Computed values

MnN2O2Cl4 (space group C2/m); r2SCAN+rVV10; average volume per atom: 19.2 Å³/atom
Ba2GaNbO6 (space group Fm-3m); G0W0 from r2SCAN; smallest vertical quasi-particle gap at the G₀W₀ level with an r²SCAN reference: 5.12 eV; smallest vertical gap minus band gap by single-shot GW on r2SCAN orbitals: 0.03 eV
Tl2ThCl6 (space group P-3m1); PBE; ΔEf: -1.72 eV/atom
NaIrO3 (space group R-3); r2SCAN+rVV10; maximum on-site magnetic moment: 0.44 Bohr magnetons; net magnetization: 0.00 T; FM stabilisation energy against the most favourable competing order: -16 meV per magnetic atom
hematite (diiron trioxide); r2SCAN+U; max. AM spin splitting: 0.42 eV; average AM spin splitting: 0.070 eV; E(lowest non-altermagnetic order) − E(lowest altermagnetic order): 82.8 meV per magnetic atom
Hf3GeO7 (space group R3m); HSE06; average volume per atom: 11.4 Å³/atom
Sc2Ir3Si5 (space group Ibam); r2SCAN; average volume per atom: 15.7 Å³/atom
TlAcSe2 (space group Fm-3m); HSE06; theoretical Eg: 1.52 eV
Ba2Nb5O9 (space group P4/mmm); r2SCAN; average volume per atom: 13.4 Å³/atom; vs observed: volume 13.29 Å³/atom (diffraction)
K3CrO(CO3)2 (space group Cmmm); r2SCAN+U; average volume per atom: 13.9 Å³/atom
LaMnSbO6 (space group P312); r2SCAN+U; ρ: 5.74 g/cm^3; E_hull (compound itself excluded from the hull): -44 meV/atom
LiInH4 (space group I4_1/a); r2SCAN; average volume per atom: 11.3 Å³/atom